MACE-MPA-0 (machine-learned potential) gives As1 Nb1 P1 Ta1 (Imm2) (at 10 GPa) a V/N of 16 A^3/atom.
PW91 predicts that Al1 Co2 Mo1 (Fm-3m) has an electronic density of states near the Fermi level (within about 0.2 eV) of 0.841 states/eV per atom, a ⟨vF⟩ of 2.438 10⁵ m/s, a spin polarization near EF of 42.02 % and a maximum site-projected spin moment of 1.173 μ_B.
PBE predicts that a 2D slab of Nb1 S2 (+3% uniaxial strain in its plane, at right angles to a shortest lattice vector) has an average nearest-neighbor distance ⟨dNN⟩ of 2.483 Å, a vertical height h between the lowest and highest atoms of 3.101 Å, a shortest center-to-vertex distance in the S coordination polyhedron of 2.483 Å, a longest S–neighbour distance in the first coordination sphere of 2.507 Å and an in-plane transverse strain of -1.045 %.
rev-vdW-DF2 gives Ge1 Se2 Sn1 (Pmc21) (+0.75% biaxial strain in the (001) plane) a longest Se–neighbour distance in the first coordination sphere of 2.837 Å and an ε⊥ (normal to the (001) plane) of -0.334 %.
mBJ predicts that Ga3 In1 N4 (P3m1) (-2% uniaxial strain along [0001]) has an electron effective mass of 0.22 m0.
PW91 gives Au2 O4 Pb1 (I41/a) a theoretical energy gap of 0.2 eV.
PBEsol predicts that TiWC (P3m1) has a Debye temperature ΘD from the average sound velocity of 485.8 K.
PBEsol gives BaSrZr2O6 (Amm2) (-0.5% uniaxial strain along [001]) an a-axis length of 8.316 Å, a cell parameter along the b axis of 5.889 Å, a unit cell dimension c of 5.865 Å, a D_calc of 5.821 g/cc, an average nearest-neighbor distance ⟨dNN⟩ of 2.208 Å and a shortest center-to-vertex distance in the Sr coordination polyhedron of 2.703 Å.
HSE06 gives a 2D slab of Cr1 Nb1 Se4 (+2.4% biaxial strain in its plane) (remark: doubtful: this k-mesh is coarse for a metal) a vacuum work function of 5.7 eV.
LAK predicts that Ag1 Cu3 Ni2 (Pm) (+2.4% biaxial strain in the (001) plane) has an electronic density of states near the Fermi level (within about 0.2 eV) of 0.602 states/eV per atom.
PBEsol predicts that a sheet of CuSnO2 (+2% uniaxial strain along a shortest lattice vector) (remark: doubtful) has a vacuum work function of 5.2 eV.
WC gives Ti6IrAu (Pm-3) an electronic density of states near the Fermi level (within about 0.2 eV) of 1.221 states/eV per atom.
PBEsol predicts that TiO2 (Pnma) (+1.5% shear strain between [100] and [001]) has a softest optical mode frequency at q = 0 (negative if unstable) of 25.49 cm⁻¹.
r2SCAN gives Si1 Yb1 (Cmcm) (+1% biaxial strain in the (100) plane) (remark: doubtful) a ⟨vF⟩ of 4.057 10⁵ m/s.
LDA predicts that Al2 O6 Sr1 Ti1 (P4/mmm) has an electron effective mass of 0.87 m0.
PET-OMAD-S (machine-learned potential) gives Hg1 S1 Se1 Zn1 (R3m) (-1.2% uniaxial strain along [0001]) an E_strained − E_unstrained of 0.912 meV/atom and a longitudinal stress in uniaxial tension (+) or compression (−) of -1.018 GPa.
r2SCAN predicts that Ba2 Fe1 O6 Ta1 (P4/mmm) (remark: not the ground state) has a total magnetic moment per atom of 0.5 μB per atom.
PBE predicts that Hg1 Pb1 S1 Te1 (R3m) has a ΔEf of -0.2 eV/atom.
SevenNet-0+D3(BJ) (machine-learned potential) gives Al1 Cd1 In1 O4 (R3m) (-2% uniaxial strain along [11-20]) an E_strained − E_unstrained of 1.860 meV/atom and a longitudinal stress in uniaxial tension (+) or compression (−) of -2.401 GPa.
r2SCAN+rVV10 predicts that HfTiC2 (P4/mmm) has an electronic density of states near the Fermi level (within about 0.2 eV) of 0.125 states/eV per atom.
SevenNet-l3i5 (machine-learned potential) gives rhombohedral Cr2Se3 (R-3) (+1.2% biaxial strain in the (0001) plane) a V/N of 21 A^3/atom. Measurements on unstrained Cr2Se3 (R-3) find a volume of 19.49 Å³/atom (diffraction).
PBEsol gives I2 Mo1 P2 V1 (P-6m2) (remark: doubtful) a total magnetic moment per atom of 0.4 μB per atom.
PBEsol gives anti-ThCr2Si2-type Gd2BiO2 an electronic density of states near the Fermi level (within about 0.2 eV) of 0.139 states/eV per atom, a spin polarization near EF of -10.14 % and a maximum site-projected spin moment of 6.768 μ_B.
PBE gives Ba2 O6 Sn1 Ti1 (P4/mmm) (-2% biaxial strain in the (110) plane) a theoretical energy gap of 1.7 eV.
LDA predicts that Cl1 Nb1 Sb1 (R3m) has a ⟨vF⟩ of 4.460 10⁵ m/s.
PBE gives Ir1 Mn2 Pd1 (C2/m) (+2% biaxial strain in the (001) plane, other dimensions held) an electronic density of states near the Fermi level (within about 0.4 eV) of 0.939 states/eV per atom and a maximum site-projected spin moment of 3.301 μ_B.
r2SCAN predicts that Fe5Co2Pt2Ni (P4/mmm) has an electronic density of states near the Fermi level (within about 0.2 eV) of 0.591 states/eV per atom, a spin polarization near EF of -55.05 % and a maximum site-projected spin moment of 3.078 μ_B.
PBE gives Ge2 Pb1 Si1 (P-4m2) (P222 order) an a-axis length of 4.267 Å, a unit cell dimension c of 5.947 Å, a D_calc of 5.839 g/cc and an average nearest-neighbor distance ⟨dNN⟩ of 2.548 Å.
PBEsol predicts that Bi1 F6 Tl3 (Fm-3m) has a harmonic mean of the directional hole effective masses of 0.390 m0.
GFN1-xTB (tight binding) predicts that R8 Ge (R-3) (+2.4% biaxial strain in the (0001) plane) (remark: doubtful: the average over energy may be far from the value at the Fermi level itself, and can even change the other way) has an electronic density of states near the Fermi level (within about 0.2 eV) of 0.090 states/eV per atom.
r2SCAN predicts that Ag1 Cs2 F6 Y1 (Fm-3m) (+1.5% biaxial strain in the (110) plane) (remark: without LO-TO splitting) has a highest optical phonon frequency at Γ of 488 cm⁻¹.
MACE-MPA-0 (machine-learned potential) gives Al1 Nb1 O6 Sr2 (P4/mmm) a softest optical mode frequency at q = 0 (negative if unstable) of 55.87 cm⁻¹.